| crystal | symmetry | system | measured | method | remark | volume [Å³ per atom] |
|---|---|---|---|---|---|---|
| C10H7F2N3O | P-1, no. 2 | under 1 GPa | C10H7F2N3O (P-1) at ambient pressure: volume 10.66 Å³/atom (294 K, diffraction) | HSE06+D3 | - | 9.5 |
| La3Cu2 | I4/mmm | - | - | SevenNet-l3i5 (machine-learned potential) | doubtful: it relaxed to a cell whose proportions differ from the given one's by over 8% | 27.2 |